{"compound": "orthorhombic Ni3Rh13", "space_group": "Amm2, No. 38", "method": "r2SCAN", "bulk modulus [GPa]": 243}
{"compound": "cubic MnTi3", "space_group": "Fm-3m, No. 225", "method": "r2SCAN", "bulk modulus [GPa]": 90}
{"compound": "rhombohedral In3Se6Y", "space_group": "R3, No. 146", "method": "r2SCAN", "bulk modulus [GPa]": 65}
{"compound": "cubic antiperovskite Mg3NSb", "method": "r2SCAN", "bulk modulus [GPa]": 86}
{"compound": "orthorhombic KAl2(PO4)2F·4H2O", "space_group": "Pba2, No. 32", "method": "r2SCAN+rVV10", "bulk modulus [GPa]": 61}
{"compound": "rhombohedral C2UZr", "space_group": "R-3m, No. 166", "method": "r2SCAN", "bulk modulus [GPa]": 167}
{"compound": "monoclinic ordered SiSe0.5S0.5", "space_group": "P2_1/m, No. 11", "method": "r2SCAN+rVV10", "bulk modulus [GPa]": 38}
{"compound": "ZnRuO4", "space_group": "P2/c", "method": "r2SCAN", "bulk modulus [GPa]": 162}
{"compound": "triclinic C2Cl6S7", "space_group": "P-1, No. 2", "method": "r2SCAN+D4", "bulk modulus [GPa]": 8}
{"compound": "tetragonal BiFePd6", "space_group": "P4/mmm, No. 123", "method": "r2SCAN", "bulk modulus [GPa]": 160}
{"compound": "tetragonal AlAs2Ni7", "space_group": "I4/mmm, No. 139", "method": "r2SCAN", "bulk modulus [GPa]": 181}
{"compound": "Y3Ir7B2", "space_group": "R-3m", "method": "r2SCAN", "bulk modulus [GPa]": 226}
{"compound": "monoclinic InNbO4", "space_group": "P2/c, No. 13", "experiment": "bulk modulus = 179 GPa (wolframite)", "method": "r2SCAN", "bulk modulus [GPa]": 182}
{"compound": "triclinic CoK4Mo3O12", "space_group": "P-1, No. 2", "method": "r2SCAN+U", "bulk modulus [GPa]": 28}
{"compound": "BaMgF4", "space_group": "C2/c", "experiment": "BaMgF4 (orthorhombic, Cmc21): bulk modulus = 60.65 GPa (293 K, adiabatic, Hill average of single-crystal constants, ultrasonic pulse)", "method": "r2SCAN", "bulk modulus [GPa]": 65}
{"compound": "cubic RhSbTh", "space_group": "F-43m, No. 216", "method": "r2SCAN+rVV10", "bulk modulus [GPa]": 124}
{"compound": "cubic double perovskite Ba2MgO6W", "experiment": "bulk modulus = 137 GPa (powder, high-pressure equation of state)", "method": "r2SCAN+U", "bulk modulus [GPa]": 135}
{"compound": "monoclinic Ca2PtSi2", "space_group": "C2/m, No. 12", "method": "r2SCAN", "bulk modulus [GPa]": 75}
{"compound": "ZnC2O4", "space_group": "P21/c", "method": "r2SCAN+rVV10", "bulk modulus [GPa]": 63}
{"compound": "rhombohedral Hf3N8Sc5", "space_group": "R-3m, No. 166", "method": "r2SCAN", "bulk modulus [GPa]": 237}
{"compound": "SrRh12B6", "space_group": "R-3m", "method": "r2SCAN", "bulk modulus [GPa]": 223}
{"compound": "rutile O2Ti", "experiment": "bulk modulus = 215 GPa (rutile)", "method": "r2SCAN+U", "bulk modulus [GPa]": 235}
{"compound": "tetragonal C4TaTi4", "space_group": "I4/m, No. 87", "method": "r2SCAN", "bulk modulus [GPa]": 227}
{"compound": "rhombohedral BCsO2", "space_group": "R-3c, No. 167", "method": "r2SCAN", "bulk modulus [GPa]": 27}
{"compound": "orthorhombic Co2GeNSr", "space_group": "Cmcm, No. 63", "method": "r2SCAN", "bulk modulus [GPa]": 108}
{"compound": "orthorhombic B3O6Sc", "space_group": "Ibam, No. 72", "method": "r2SCAN", "bulk modulus [GPa]": 166}
{"compound": "Cu7Ag", "space_group": "Pmmm", "method": "r2SCAN", "bulk modulus [GPa]": 151}
{"compound": "orthorhombic RaSn", "space_group": "Cmcm, No. 63", "method": "r2SCAN", "bulk modulus [GPa]": 27}
{"compound": "cubic B3LiN6Sr4", "space_group": "Im-3m, No. 229", "method": "r2SCAN", "bulk modulus [GPa]": 79}
{"compound": "tetragonal B4CeCo4", "space_group": "P4_2/nmc, No. 137", "method": "r2SCAN", "bulk modulus [GPa]": 231}
{"compound": "wurtz-stannite AgCd2GaS4", "method": "r2SCAN+rVV10", "bulk modulus [GPa]": 66}
{"compound": "Zr2Mn12GaSn11", "space_group": "P-6m2", "method": "r2SCAN", "bulk modulus [GPa]": 73}